{"formula": "BaZrO3 (BZO)", "sg": "I4/mcm", "case": "Bi_Zr, 1/8 substitution", "xc": "DD-r²SCANH", "remark": "doubtful", "computed maximum bandgap in the neighbourhood of the Fermi energy [eV]": 1.731, "M_tot per cell [Bohr magnetons]": 0.500, "highest spin moment of any atom [Bohr magnetons]": 0.094, "experiment": "undoped BaZrO3 (perovskite, Pm-3m): band gap 5.0 eV (powder, optical spectroscopy)"}
{"formula": "LiLa2FeO6", "sg": "R-3", "case": "Bi substituting for Fe, 1 in 4", "xc": "r²SCAN0", "remark": "not the ground state", "computed maximum bandgap in the neighbourhood of the Fermi energy [eV]": 3.280, "computed HOMO-LUMO gap [eV]": 3.280, "M_tot per cell [Bohr magnetons]": 9, "highest spin moment of any atom [Bohr magnetons]": 2.873}
{"formula": "wurtzite cadmium(II) telluride", "case": "neutral Vac_Te, 36 atoms per supercell", "xc": "GGA-PBEsol", "computed maximum bandgap in the neighbourhood of the Fermi energy [eV]": 1.055, "computed HOMO-LUMO gap [eV]": 1.055, "experiment": "CdTe (P63mc): band gap 1.47 eV (film, UV-Vis absorption)"}
{"formula": "Cd2MgS3", "sg": "P3m1", "case": "neutral Vac_Cd (site 1 of 2), 24 atoms per supercell", "xc": "GGA-PBEsol", "remark": "doubtful: the moment doesn't fit the electron count, so bands are partly filled on this k-mesh", "computed maximum bandgap in the neighbourhood of the Fermi energy [eV]": 1.630, "computed HOMO-LUMO gap [eV]": 0.000}
{"formula": "LiMnO2 (lithium manganese dioxide)", "sg": "Fddd", "case": "Mg_Li, 1/8 substitution", "xc": "TM", "remark": "doubtful", "computed maximum bandgap in the neighbourhood of the Fermi energy [eV]": 0.407}
{"formula": "In3AlP2As2", "sg": "Amm2", "case": "Ga substituting for In (site 2 of 2), 1 in 12", "xc": "DD-r²SCANH", "computed maximum bandgap in the neighbourhood of the Fermi energy [eV]": 1.523, "computed HOMO-LUMO gap [eV]": 1.523}
{"formula": "stannite-type Cu2GeHgS4", "case": "Cd_Ge, 1/4 substitution", "xc": "HSE", "computed maximum bandgap in the neighbourhood of the Fermi energy [eV]": 1.009, "computed HOMO-LUMO gap [eV]": 0.000, "experiment": "undoped Cu2GeHgS4 (high-temperature orthorhombic, Pmn21): band gap 1.6 eV"}
{"formula": "BeTe4Zn3", "sg": "P-4m2", "case": "P_Te (next to 2 Be and 2 Zn), 1/16 substitution", "xc": "BLYP+U", "computed maximum bandgap in the neighbourhood of the Fermi energy [eV]": 1.810, "computed HOMO-LUMO gap [eV]": 0.000}
{"formula": "Ba2In2O5 (barium indium oxide)", "sg": "C2/m", "case": "Pb_In, 1/8 substitution", "xc": "mBEEF", "remark": "doubtful", "computed maximum bandgap in the neighbourhood of the Fermi energy [eV]": 1.076, "experiment": "Ba2In2O5 (Ima2): optical gap 2.94 eV (at an unstated temperature, by diffuse reflectance spectroscopy, on a polycrystal)"}
{"formula": "AgScSe2", "sg": "R3m", "case": "neutral Sc_Ag, 28 atoms per supercell", "xc": "r²SCAN", "computed maximum bandgap in the neighbourhood of the Fermi energy [eV]": 1.348, "computed HOMO-LUMO gap [eV]": 0.000}
{"formula": "SSe3Sr4", "sg": "P2/c", "case": "Sb_Se (site 3 of 3), 1/12 substitution", "xc": "GGA-PBEsol", "remark": "doubtful: the moment doesn't fit the electron count, so bands are partly filled on this k-mesh", "computed maximum bandgap in the neighbourhood of the Fermi energy [eV]": 1.275, "computed HOMO-LUMO gap [eV]": 0.000}
{"formula": "Al4AsGaP4", "sg": "Cm", "case": "neutral Vac_P (site 1 of 4), 30 atoms per supercell", "xc": "HSE", "remark": "doubtful: the k-mesh, or the interpolation on it, may be too coarse", "computed maximum bandgap in the neighbourhood of the Fermi energy [eV]": 1.599, "M_tot per cell [Bohr magnetons]": 0.250, "highest spin moment of any atom [Bohr magnetons]": 0.025}
{"formula": "Al4As5In3Sb2", "sg": "Cm", "case": "Pb_In (site 2 of 3), 1/9 substitution", "xc": "HSE12s", "computed maximum bandgap in the neighbourhood of the Fermi energy [eV]": 0.381, "computed HOMO-LUMO gap [eV]": 0.000}
{"formula": "AlGaSeTe", "sg": "P3m1", "case": "neutral Li_i, 48 atoms per supercell", "xc": "LDA", "computed maximum bandgap in the neighbourhood of the Fermi energy [eV]": 0.422, "computed HOMO-LUMO gap [eV]": 0.000}
{"formula": "SrAsH", "sg": "P21/m", "xc": "PBE0", "computed maximum bandgap in the neighbourhood of the Fermi energy [eV]": 1.890, "computed HOMO-LUMO gap [eV]": 1.890}
{"formula": "As3In5S3", "sg": "Pm", "xc": "r²SCAN+rVV10", "computed maximum bandgap in the neighbourhood of the Fermi energy [eV]": 0.646, "computed HOMO-LUMO gap [eV]": 0.646}
{"formula": "HfS3 (hafnium trisulphide)", "sg": "P21/m", "xc": "DD-RSH-CAM+SOC", "computed maximum bandgap in the neighbourhood of the Fermi energy [eV]": 2.241, "computed HOMO-LUMO gap [eV]": 2.241, "experiment": "band gap 2.45 eV (monoclinic P2_1/m, single crystal, UV-VIS absorption)"}
{"formula": "tetragonal lanthanum orthovanadate", "sg": "I41/amd", "case": "Ta_La, 1/6 substitution", "xc": "r²SCAN0", "remark": "doubtful", "computed maximum bandgap in the neighbourhood of the Fermi energy [eV]": 3.530, "experiment": "LaVO4 (P21/c): optical gap 3.4 eV (roughly, from a Tauc plot that assumes an indirect gap, at room temperature, by diffuse reflectance, on a polycrystal)"}
{"formula": "wurtzite MgSe", "sg": "P63mc", "case": "S substituting for Se, 2.78% S", "xc": "sX-LDA", "computed maximum bandgap in the neighbourhood of the Fermi energy [eV]": 3.117, "computed HOMO-LUMO gap [eV]": 3.117, "experiment": "undoped MgSe (zinc blende, F-43m): band gap 4.05 eV (300 K)"}
{"formula": "4H-tin(IV) sulfide", "sg": "P63mc", "case": "Pt_Sn, 1/8 substitution", "xc": "DD-r²SCANH", "computed maximum bandgap in the neighbourhood of the Fermi energy [eV]": 2.401, "computed HOMO-LUMO gap [eV]": 2.401, "experiment": "undoped SnS2 (4-layer polytype, P63mc): band gap 2.22 eV (optical absorption)"}
{"formula": "Ca2GeS4", "sg": "P21", "xc": "HSE", "computed maximum bandgap in the neighbourhood of the Fermi energy [eV]": 3.546, "computed HOMO-LUMO gap [eV]": 3.546}
{"formula": "As7Ga8P", "sg": "Fmm2", "case": "neutral Ga_As (site 2 of 3), 32 atoms per supercell", "xc": "HSE", "computed maximum bandgap in the neighbourhood of the Fermi energy [eV]": 0.800, "computed HOMO-LUMO gap [eV]": 0.000}
{"formula": "Ge3Si", "sg": "Pmmn", "case": "Sn_Si, 25% Sn doping", "xc": "HSEsol", "computed maximum bandgap in the neighbourhood of the Fermi energy [eV]": 0.591, "computed HOMO-LUMO gap [eV]": 0.591}
{"formula": "MgHgSe2", "sg": "P21/m", "case": "Ag substituting for Hg, 1 in 8", "xc": "HSE", "computed maximum bandgap in the neighbourhood of the Fermi energy [eV]": 0.799, "computed HOMO-LUMO gap [eV]": 0.000}